Computed values

crystal	space group	case	theory	remark	result	observed
SrRh2Ga2 (100) surface	Fddd	-	DFT-r2SCAN	-	work function φ 3.74 eV	-
AgCuInGaTe4	I-4	-	DFT-HSE06	-	net magnetic moment μ 0.00 μ_B/atom	-
AuBe5-type ZrNi5	F-43m	-	DFT-r2SCAN	-	rigidity modulus 98 GPa; modulus of elasticity in tension 252 GPa	ZrNi5 (F-43m): Young's modulus 250.2 GPa (polycrystal, film, nanoindentation)
SrO3	Aea2	-	DFT-HSE06	-	calculated direct band gap 4.48 eV	-
H-type lanthanum disilicate	-	-	SCAN	-	enthalpy of formation -3.52 eV per atom	-
Ca8ScIn15O32	R-3m	-	r2SCANh	-	average volume per atom 14.1 A^3/atom	-
Cd8Te7Se	F-43m	Cl interstitial defect (Cl_i)	the study of a defect (r2SCAN+rVV10, against HSE06's band edges)	-	energy of formation of the defect with the Fermi energy at the gap centre, in the growth limit that favours it 1.66 eV; interstitial formation energy at mid-gap (elemental reference) 0.03 eV	-
GaAl7O12	R-3	neutral O vacancy, O-rich	DFT-HSE06	-	formation enthalpy 5.85 eV	-
PrBeN	Cmcm	(111) surface	r2SCAN+rVV10	-	work function φ 2.67 eV	-
Gd2TiO5	Pnma	K interstitial defect (K_i)	DFT-r2SCAN	-	change in cell volume induced by one extra potassium atom 13.9 Å3; K-induced change in net cell magnetic moment (one atom added) 1 μB	-
Pr4SbTe3	I4/mmm	-	DFT-r2SCAN	4f levels left out	calculated band gap 0.00 eV	-
Sc5S7	P-1	-	DFT-r2SCAN	-	area-weighted mean surface energy from the Wulff construction 0.60 J/m^2; dominant facet family's share of the equilibrium crystal shape (ECS) area 29 %; flatness of the Wulff polyhedron 1.079; degree of elongation of the equilibrium particle shape 1.08; degree of sphericity of the equilibrium crystal habit 0.85; nanoparticle formation energy (size 5 nm) -2.091 eV per atom	-
Hf5N4	C2/m	-	DFT-r2SCAN	-	mass density 13.65 g/cm^3; energy above the convex hull of competing phases 49 meV atom⁻¹; energy of cohesion 7.42 eV per atom; DOS at the Fermi level 0.37 per eV per atom	-
nickel monophosphide	Pbca	-	DFT-r2SCAN	-	net magnetic moment μ 0.00 μ_B/atom	-
antiperovskite Y3TlC	-	-	r2SCAN+rVV10	-	surface energy of the most stable facet and termination 1.12 J/m^2; electron work function for the energetically most favorable surface orientation and termination 3.12 eV	-
dolomite-type CaSn(BO3)2	-	-	r2SCAN+rVV10	-	area-weighted mean surface energy from the Wulff construction 1.13 J/m^2; dominant facet family's share of the equilibrium crystal shape (ECS) area 47 %; flatness of the Wulff polyhedron 1.068; degree of elongation of the equilibrium particle shape 1; degree of sphericity of the equilibrium crystal habit 0.91; nanoparticle formation energy (size 5 nm) -2.583 eV per atom	-